Calculations on tetragonal CdPbS2 [P4/mmm] with DFT-PBEsol yield a mean atomic volume of 23 Å^3/atom. Measurements on unstrained PtMn (P4/mmm) find a band gap of 0 eV (metallic, no gap). With DFT-HSE06, we obtain for cubic PtMn [Pm-3m] (on the lattice of NiMn) a computed band gap of 0.0 eV. With DFT-HSE06, we obtain for orthorhombic ZrPt [Pmma] (on the lattice of TiPt) (remark: without LO-TO splitting) a highest-frequency Γ mode without LO–TO splitting of 270 cm^-1. Calculations on monoclinic Rb2LiTlI4 [P2/m] with DFT-HSE06 yield a computed band gap of 3.9 eV. Calculations on LaY3Ag2 [P4/mmm] with DFT-HSE06 yield a density of electronic states g(E) within roughly 0.4 eV on either side of the Fermi level of 0.832 states/eV per atom. With DFT-HSE06, we obtain for RbAu3Ge [R3m] a lattice constant a of 6.956 angstrom, a c-axis length of 8.945 angstrom, a mass density of 9.956 g cm⁻³, a mean nearest-neighbour (NN) spacing of 2.707 angstrom and an average distance from Ge to its 6 nearest neighbors of 2.592 angstrom. Calculations on trigonal ZrP2O6F2 [P-3m1] (+3% biaxial strain in the (0001) plane) with HSE06+D3(BJ) yield a mean atomic volume of 14 Å^3/atom. With EAM (force field), we obtain for PtCu4 [I4/m] a G_VRH of 55.84 GPa, a Hill-averaged Young's modulus of 149.5 GPa, a C11 of 218.8 GPa, a C12 of 115.6 GPa, a C13 of 134.3 GPa and a C33 of 185.9 GPa. Calculations on orthorhombic RbHS [Cmc21] (at 3 GPa) with DFT-r2SCAN yield a minimum optical phonon frequency ω_min at the Γ point (imaginary modes negative) of 31.94 cm^-1, a one-third of the trace of the high-frequency dielectric tensor of 3.125 and a static refractive index n(0) averaged over directions of 1.768. Calculations on Hg8SSe7 [P3m1] (on the lattice of Cd8SSe7) with DFT-HSE06 yield a computed band gap of 0.0 eV. Measurements on SiO2 (P42/mnm) find an optical gap of 8.75 eV (single crystal, 290 K, optical absorption threshold). With HISS, we obtain for SiO2 [Cc] a computed lowest direct bandgap of 8.511 eV. With DFT-PBEsol, we obtain for cubic RhSi2 [Fm-3m] a K_0 of 173 GPa. With r2SCAN+D3(BJ), we obtain for orthorhombic RbNa2AgS2 [Pnnm] a m_e* of 0.52 mₑ. Calculations on cubic Co3NiMn4 [Im-3m] with DFT-PBEsol yield a mean atomic volume of 11 Å^3/atom. Calculations on monoclinic Ge2STe [Cm] (+1.5% biaxial strain in the (100) plane) with SevenNet-l3i5 (machine-learned potential) (remark: doubtful: it relaxed to a cell whose proportions differ from the given one's by over 8%) yield a mean atomic volume of 25 Å^3/atom. Calculations on hexagonal YTlSSe [P-6m2] (-3.6% uniaxial strain along [0001]) with DFT-HSE06 yield a minimum optical phonon frequency ω_min at the Γ point (imaginary modes negative) of 36.00 cm^-1.